1. LiCuAl2 (Fm-3m): LDA calculated energy gap 0.00 eV
2. Pb2ZrTiO6 (P4mm), +2.4% biaxial strain in the (001) plane: PBEsol calculated energy gap 1.72 eV
3. Pb2O3 (P21/c), uniaxial strain ∥ [100]: +2.4%: PBE calculated energy gap 1.12 eV
4. ZnTe (P63mc): HSE06@PBE calculated energy gap 1.94 eV [expt.: ZnTe (F-43m): band gap = 2.26 eV (bulk)]
5. YNbO4 (P-4m2): HSE06 calculated energy gap 3.15 eV [expt.: YNbO4 (C2/c): band gap = 4.4 eV (transmittance)]
6. SnGeSi6 (P-42m): GW (G0W0 from PBE) calculated energy gap 0.55 eV
7. ZnSiPAs (R3m), under biaxial strain of -3% in the (0001) plane, other dimensions fixed: PBEsol calculated energy gap 0.00 eV
8. InGa5P6 (Cm), +3% biaxial strain in the (001) plane, other dimensions held: PBE0@PBE calculated energy gap 2.07 eV
9. Cs4As3Cl3 (Cm), +1% biaxial strain in the (001) plane: PBE calculated energy gap 0.46 eV
10. ordered InGa0.5Al0.5O3 (P-6m2), uniaxial strain ∥ [0001]: +2.4%: HSE06@PBE calculated energy gap 3.36 eV
11. BaNCTeCl (P21/m), (100) plane strained biaxially by +2.4%: HSE06@PBE calculated energy gap 3.66 eV
12. 4H-SiC, input structure in space group P63mc: PBEsol calculated energy gap 2.11 eV [expt.: band gap = 3.26 eV (4H, below 5 K)]
13. BiSb3Te6 (R3m), (010) plane strained biaxially by +3%: PBE+D3(BJ) calculated energy gap 0.00 eV [expt.: unstrained BiSb3Te6 (alloy, R-3m): band gap = 0.17 eV (FTIR absorption edge)]
14. SeCl4 (P212121): HSE06 calculated energy gap 3.22 eV
15. wurtzite ZnO (P63mc), +1.8% shear strain between [0001] and [11-20]: HSE06@PBE calculated energy gap 2.45 eV [expt.: unstrained ZnO (P63mc): band gap = 3.35 eV (300 K)]
16. rocksalt TiC (Fm-3m): vdW-DF-cx calculated energy gap 0.00 eV